Simulation summary

Formula; Space group; Case; Theory; Remark; Result; observed
cubic zirconium(III) nitride; -; -; r²SCAN; -; volume 12 Å^3/atom; volume = 11.99 Å³/atom (diffraction)
InAl4N5; #166; -1.5% biaxial strain in the (0001) plane; GGA-PBEsol; -; "hole conductivity effective mass (directional harmonic mean) 0.650 mₑ; E_strained − E_unstrained 8.485 meV per atom; avg. in-plane stress (+ = tension) -9.967 GPa"; -
SrZn2; #191; at 3 GPa; r²SCAN; -; mean Fermi speed 5.892 10⁵ m/s; -
GaAl2As3; #119; +1% uniaxial strain along [001]; PET-MAD-S 1.6 (machine-learned potential); -; volume 23 Å^3/atom; -
H2ZrTeO6; #148; -; r²SCAN; -; "unit cell dimension a 4.653 Å; unit cell dimension c 14.66 Å; mass density 5.743 g/cm^3; mean nearest-neighbour (NN) spacing 1.561 Å; minimum distance from H to its nearest neighbors 1.447 Å; longest center-to-vertex distance in the H coordination polyhedron 1.447 Å"; -
Ba3ZrTi2O9; #35; at 7.5 GPa; GGA-PBEsol; -; "unit cell dimension a 5.631 Å; unit-cell parameter b 16.90 Å; unit cell dimension c 4.063 Å; mass density 6.382 g/cm^3; mean nearest-neighbour (NN) spacing 2.094 Å; minimum distance from Ba to its nearest neighbors 2.739 Å"; -
CdHg2Zn2S5; Imm2; -1.5% biaxial strain in the (010) plane; GGA-PBE; -; volume 23 Å^3/atom; -
1T-stannic selenide; #164; -; PBE+D3(BJ); -; volume 26 Å^3/atom; volume = 25.64 Å³/atom (diffraction)
VTaCSi; #160; -; SevenNet-l3i5 (machine-learned potential); -; volume 13 Å^3/atom; -
Y2FeO4; #139; at 4 GPa; GGA-PBEsol; -; "unit cell dimension a 3.774 Å; unit cell dimension c 11.63 Å; mass density 5.968 g/cm^3; mean nearest-neighbour (NN) spacing 2.064 Å; mean Fe-site bond distance (CN = 4) 1.887 Å"; -
B2 nickel monoaluminide; #221; -; GGA-PBEsol; -; volume 12 Å^3/atom; volume = 11.96 Å³/atom (diffraction)
TiMnSi; #62; -; GGA-PBE; -; "unit cell dimension a 6.384 Å; unit-cell parameter b 3.408 Å; unit cell dimension c 7.485 Å"; -
SnGe2; #12; +2% biaxial strain in the (001) plane; GFN1-xTB (tight binding); -; volume 27 Å^3/atom; -
Ga2PAs; Pm; -; GLLB-SC; -; hole conductivity effective mass (directional harmonic mean) 0.195 mₑ; -
AlGaZnO4; #160; -; optB88-vdW; doubtful: it includes the strain energy of another functional's geometry; heat of formation -2.3 eV per atom; -
Cu2CN2; #139; -; AM05; -; computed lowest direct bandgap 1.401 eV; -
MoRe; #35; -; r²SCAN; -; near-Fermi-level density of states (DOS, window half-width ≈ 0.2 eV) 0.840 states/eV per atom; -
Rb3Cl2Br; #187; -2.4% uniaxial strain along [0001]; GGA-PBE; -; "unit cell dimension a 4.699 Å; unit cell dimension c 12.21 Å; mass density 2.895 g/cm^3; mean nearest-neighbour (NN) spacing 3.371 Å; minimum distance from Br to its nearest neighbors 3.446 Å; longest center-to-vertex distance in the Br coordination polyhedron 3.446 Å"; -
PbSnO3; Cmcm; -; MACE-MPA-0+D3(BJ) (machine-learned potential); -; heat of formation -1.6 eV per atom; -
bismuth selenide chloride (BiSeCl); #62; -; DFT-LDA; -; "mass density 6.838 g/cm^3; mean nearest-neighbour (NN) spacing 2.806 Å; unit cell dimension a 7.207 Å; unit-cell parameter b 3.981 Å; mean Cl-site bond distance (CN = 2) 2.910 Å"; -
SrFeCO2; #123; -; LAK; -; net spin moment 0.4 μB per atom; -
vanadium(II) selenide (VSe); #63; -; GGA-PBEsol; -; "unit cell dimension a 3.782 Å; unit-cell parameter b 5.965 Å; unit cell dimension c 5.936 Å; mass density 6.444 g/cm^3; mean nearest-neighbour (NN) spacing 2.553 Å"; -
TaNb2C3; #71; -1% biaxial strain in the (001) plane; PET-OMAD-S (machine-learned potential); without LO-TO splitting; ω_max(Γ) 642 cm⁻¹; -
MgHgO2; #156; -; DFT-LDA; -; heat of formation -1.8 eV per atom; -